First-principles data

MgHg2Se2Te (space group Imm2) by LDA (remark: doubtful: it includes the strain energy of another functional's geometry) → E_form -0.44 eV/atom
RbMg4SbBi2 (space group P4/mmm) by SevenNet-l3i5 (machine-learned potential) → mean atomic volume 32.6 Å^3/atom
TiSi3C4 (space group P-4m2) by SevenNet-0 (machine-learned potential) → bulk modulus K 201 GPa
Mg5Sn3Se8 (space group R-3m) by r²SCAN → hole eff. mass (directional harmonic avg.) 0.554 m_e
CsLiHgTe2 (space group Cmme) by r²SCAN → lattice parameter a 6.728 angstrom, unit cell dimension b 15.91 angstrom, lattice constant c 6.932 angstrom, D_calc 5.333 g cm⁻³, mean NN distance 2.963 angstrom, average distance from Cs to its 16 nearest neighbors 4.323 angstrom
Cs2Cd2SPo2 (space group C2/m), +1% uniaxial strain along [001] by B1WC → calculated E_gap 1.78 eV
Li2Nb2Se3Te (space group P3m1) by GGA-PBEsol → bulk modulus K 68 GPa
YNbO4 (space group I41/amd) by DD-r2SCANH → calculated E_gap 6.74 eV [lab value: YNbO4 (monoclinic fergusonite, C2/c): band gap 4.55 eV (powder, UV-vis diffuse reflectance)]